Calculated properties

Formula & Space group & System & Functional & Remark & Result & experiment \\
\hline
Ag$_2$BGaS$_4$ & I$\bar{4}$ & at 300 K & DFT (r2SCAN) & - & lattice thermal conductivity 0.95 W/(m K); isotopically pure lattice thermal conductivity 0.96 W/(m K); lattice thermal conductivity in 100 nm grains 0.83 W/(m K); lattice thermal diffusivity 0.50 mm²/s; isochoric heat capacity 1.89 MJ/(m³ K); heat capacity weighted anharmonic linewidth percent of frequency 3.6 & - \\
CdHg$_2$MgS$_4$ & I$\bar{4}$2m & - & r2SCAN+rVV10 & - & highest phonon frequency 365 cm-1; highest longitudinal phonon frequency at gamma 365 cm-1; mean phonon frequency 180 cm-1; Debye temperature of the mean phonon frequency 346 K; widest phonon gap 47 cm-1; zero point energy 33.6 meV/atom & - \\
orthorhombic perovskite yttrium cobaltite & - & positive charge carriers (holes) & r2SCAN+U+SOC & The holes are so heavy that they may hop rather than move in bands, which the calculation assumes & highest power factor over relaxation time (300 K) 24 ×10¹⁰ W/(m K² s); highest power factor over relaxation time (600 K) 25 ×10¹⁰ W/(m K² s); highest power factor over relaxation time (900 K) 24 ×10¹⁰ W/(m K² s) & - \\
sodium hexafluoroantimonate & Fm$\bar{3}$m & negative charge carriers (e⁻) & r2SCAN+SOC & - & Seebeck coefficient at 900 K (doping 1e+18 per cm³) -622 μV/K; Seebeck coefficient at 900 K (doping 1e+19 per cm³) -424 μV/K; Seebeck coefficient at 900 K (doping 1e+20 per cm³) -232 μV/K; Seebeck coefficient at 900 K (doping 1e+21 per cm³) -78 μV/K & - \\
MgZnSe2 & P3m1 & electrons & r2SCAN+SOC & - & highest power factor over relaxation time (300 K) 1.7 ×10¹⁰ W/(m K² s); highest power factor over relaxation time (600 K) 4.5 ×10¹⁰ W/(m K² s); highest power factor over relaxation time (900 K) 8.1 ×10¹⁰ W/(m K² s) & - \\
cubic CsCdCl3 & Pm-3m & - & r2SCAN+rVV10 & without LO-TO splitting & highest zone-center phonon frequency 246 cm⁻¹ & - \\
As$_2$K$_4$Zn & R$\bar{3}$m & - & HSE06+SOC & - & undoped Seebeck coefficient (a, 900 K) -670 μV/K; undoped Seebeck coefficient (c, 900 K) -770 μV/K & - \\
Ba$_2$O$_5$ScY & Cmc2$_1$ & - & DFT (r2SCAN) & - & highest polar longitudinal frequency 639 cm-1 & - \\
InVO4 & Cmcm & - & DFT (r2SCAN) & - & thermal pressure at 300 K (a) 1.4 MPa/K; thermal pressure at 300 K (b) 0.92 MPa/K; thermal pressure at 300 K (c) 1.5 MPa/K & - \\
HgGa4As4S & R3m & at 300 K & DFT (r2SCAN) & - & frequency below which heat is carried (50%) 78 cm-1; frequency below which heat is carried (90%) 137 cm-1 & - \\
Ba(OH)Cl·2H$_2$O & P4/nmm & - & r2SCAN+rVV10 & - & nearest neighbours (O–H) 0.96 Å; nearest neighbours (Ba–O) 2.76 Å; nearest neighbours (Ba–Cl) 3.17 Å & - \\
lanthanum cobalt manganite & R$\bar{3}$ & at 300 K & r2SCAN+U & - & lattice thermal conductivity within one 100 nm grain (a) 2.0 W/(m K); lattice thermal conductivity within one 100 nm grain (b) 2.0 W/(m K); lattice thermal conductivity within one 100 nm grain (c) 2.4 W/(m K) & - \\
hafnium titanate & P$\bar{1}$ & positive charge carriers (holes) & r2SCAN+SOC & - & Seebeck coefficient at 900 K (doping 1e+18 per cm³) 858 μV/K; Seebeck coefficient at 900 K (doping 1e+19 per cm³) 660 μV/K; Seebeck coefficient at 900 K (doping 1e+20 per cm³) 462 μV/K; Seebeck coefficient at 900 K (doping 1e+21 per cm³) 270 μV/K & - \\
Ag$_2$GeSeTe$_2$ & Cmc2$_1$ & - & r2SCAN+rVV10 & - & energy above hull 44 meV/atom; cohesive energy 3.10 eV/atom; density 5.98 g/cm³; formation energy with spin-orbit coupling -0.081 eV/atom & - \\
Ti & P6/mmm & - & DFT (r2SCAN) & - & zero point swelling 0.46 % of volume; volume at 300 K 17.33 Å³/atom; density at 300 K 4.59 g/cm³; static bulk modulus 88 GPa; bulk modulus at 0 K 89 GPa; bulk modulus at 300 K 88 GPa & bulk modulus 111 GPa (polycrystal, resonant ultrasound); Ti (P63/mmc): volume 17.66 Å³/atom (diffraction), density 4.5 g/cm³ (wire) \\
Ca3Al2(SeO3)6 & R-3c & - & DFT (r2SCAN) & without LO-TO splitting & highest zone-center phonon frequency 876 cm⁻¹ & - \\
Cd$_2$OTe & I$\bar{4}$2d & negative charge carriers (e⁻) & r2SCAN+SOC & The undoped crystal's own electrons and holes change the coefficient by 10 μV/K or more up to 10¹⁸ per cm³ at 300 K, up to 10¹⁹ at 600 K and up to 10¹⁹ at 900 K, and the second set's often at heavier doping and lower temperature too. Those values hang on the gap, and on giving electrons and holes the same relaxation time. r2SCAN usually makes a gap too narrow. HSE06 gives these bands a gap of 0.41 eV & highest power factor over relaxation time (300 K) 0.69 ×10¹⁰ W/(m K² s); highest power factor over relaxation time (600 K) 2.2 ×10¹⁰ W/(m K² s); highest power factor over relaxation time (900 K) 4.4 ×10¹⁰ W/(m K² s) & - \\
CdSe$_2$Zn & P3m1 & - & r2SCAN+rVV10 & - & rms displacement along one axis at 0 K (Cd) 0.047 Å; rms displacement along one axis at 0 K (Zn) 0.050 Å; rms displacement along one axis at 0 K (Se) 0.044 Å & - \\
Ca$_2$Ge$_7$O$_{16}$ & P$\bar{4}$b2 & - & DFT (r2SCAN) & - & strongest Raman line 438 cm-1; strongest Raman line percent of area 23; strongest Raman line efficiency 74 ×10⁻⁹ per cm per sr; total Raman efficiency 320 ×10⁻⁹ per cm per sr; mean electronic permittivity 3.30 & - \\
CaBi2Se4 & R-3m & at 300 K & r2SCAN+rVV10 & - & frequency below which heat is carried (50%) 35 cm-1; frequency below which heat is carried (90%) 93 cm-1 & - \\
GaNbNi & F$\bar{4}$3m & - & DFT (r2SCAN) & - & largest shear thickness coupling k2 0.0 %; largest clamped film e31f 0.13 C/m²; largest harvesting figure 0.05 GPa & - \\
B$_7$Fe$_3$O$_{14}$ & Cc & - & r2SCAN+U and HSE06 & signs depend on the cell's orientation & piezoelectric stress coefficient (e31) -0.14 C/m²; piezoelectric stress coefficient (e32) -0.19 C/m²; piezoelectric stress coefficient (e33) -0.34 C/m²; piezoelectric stress coefficient (e35) 0.01 C/m² & - \\
Sr5Zr3F22 & P21212 & - & DFT (r2SCAN) & - & strongest infrared line 438 cm-1; strongest infrared line's intensity 1066 km/mol; total infrared intensity 9300 km/mol; highest polar longitudinal frequency 558 cm-1 & - \\
CdSe$_5$Zn$_4$ & I$\bar{4}$m2 & - & r2SCAN+SOC & - & undoped carriers of each sign (900 K) 2.4e+15 per cm³ & - \\
Fe$_2$MgO$_6$Pd & R3 & - & r2SCAN+U and HSE06 & - & largest longitudinal e 0.29 C/m²; largest longitudinal d 2.2 pC/N; largest shear d 3.3 pC/N; size of hydrostatic d 0.2 pC/N; largest longitudinal g 15.1 mV m/N; largest thickness coupling k2 0.2 % & - \\
SrCa3Ge2 & Pmc21 & - & DFT (r2SCAN) & - & rms displacement at 298 K (Ge, a) 0.105 Å; rms displacement at 298 K (Ge, b) 0.104 Å; rms displacement at 298 K (Ge, c) 0.111 Å & - \\
MgO$_6$PdPt$_2$ & Cmmm & - & DFT (r2SCAN) & - & energy above hull 0.0 meV/atom; cohesive energy 4.57 eV/atom; density 9.20 g/cm³; formation energy with spin-orbit coupling -1.160 eV/atom & - \\
MnNiSe$_2$ & P$\bar{3}$m1 & at 300 K & DFT (r2SCAN) & - & frequency below which heat is carried in 100 nm grains (50%) 98 cm-1; frequency below which heat is carried in 100 nm grains (90%) 157 cm-1 & - \\
Ba3In2O5Se & P4/mmm & - & HSE06+SOC & - & undoped carriers of each sign (900 K) 1.4e+16 per cm³ & - \\
F$_6$PdTa & I4/mmm & - & DFT (r2SCAN) & has imaginary modes; without LO-TO splitting & highest zone-center phonon frequency 695 cm⁻¹ & - \\
tarbuttite (zinc hydroxyphosphate) & - & - & DFT (r2SCAN) & - & rms displacement along one axis at 0 K (Zn) 0.044 Å; rms displacement along one axis at 0 K (H) 0.133 Å; rms displacement along one axis at 0 K (P) 0.040 Å; rms displacement along one axis at 0 K (O) 0.057 Å & - \\
HoRuSi & Pnma & - & DFT (r2SCAN) & - & plasma energy 3.0 eV; root mean square Fermi speed 0.28 ×10⁶ m/s; coupling weighted logarithmic mean phonon energy 16 meV; coupling weighted root mean square phonon energy 22 meV; lambda times mean square phonon energy 260 meV²; phonon energy below which half of lambda lies 16 meV & - \\